{"formula": "KGdP4O12", "sg": "C2/c, monoclinic", "xc": "r2SCAN", "cell volume per atom [Å³/atom]": 13.3, "observed": "volume = 13.38 Å³/atom (diffraction)"}
{"formula": "Ag3NbS4", "sg": "P-43m", "xc": "r2SCAN+rVV10", "cell volume per atom [Å³/atom]": 26.8}